Simulation summary

1. LaAgO3 (Pm-3m), pressurized to 5 GPa: DFT (r2SCAN) lattice parameter along the a axis 4.022 Å, theoretical density 7.523 g/cm3, mean nearest-neighbour (NN) spacing 2.178 Å, d_min(Ag–first shell) 2.011 Å, first-shell Ag bond distance (max.) 2.011 Å, volumetric strain -2.782 %
2. HfZrTiN3 (P3m1), uniaxial strain ∥ [0001]: +0.5%: DFT-PBE mean atomic volume 11.2 Å^3/atom
3. VMoSe3Te (P3m1): PBE+D3(BJ) mean atomic volume 20.5 Å^3/atom
4. La2YAl3O9 (P4/mmm), +1.5% biaxial strain in the (001) plane: DFT (r2SCAN) calculated bandgap 3.49 eV
5. PbAl2TiO6 (P4/mmm): HSEsol calculated bandgap 1.20 eV
6. TiSiO4 (F-43m), at 4 GPa: PBE0 calculated min. direct gap 7.008 eV
7. Au3Ag2Cu2Al2 (P3m1), at 1.5 GPa: DFT-PBEsol mean atomic volume 15.0 Å^3/atom
8. GaBO2S (Ima2), sheared by +3.6% between the [010] and [001] axes: GW (G0W0@PBEsol) calculated min. direct gap 3.859 eV
9. PbSnNb2O6 (P4/mmm): DFT-PBE density of states within about 0.2 eV of the Fermi energy 0.409 states/eV per atom
10. PbZn5S3Se3 (Cm): DFT (LDA) electron band mass 0.20 m_0
11. CdBi2Te4, 2D form, at the lattice parameters of MnBi2Te4: hybrid DFT (HSE06) calculated min. direct gap 1.582 eV
12. ScNbO4 (P21): DFT-PBEsol calculated bandgap 2.62 eV [measured: ScNbO4 (monoclinic wolframite-type, P2/c): band gap 4.8 eV (powder, UV-vis diffuse reflectance)]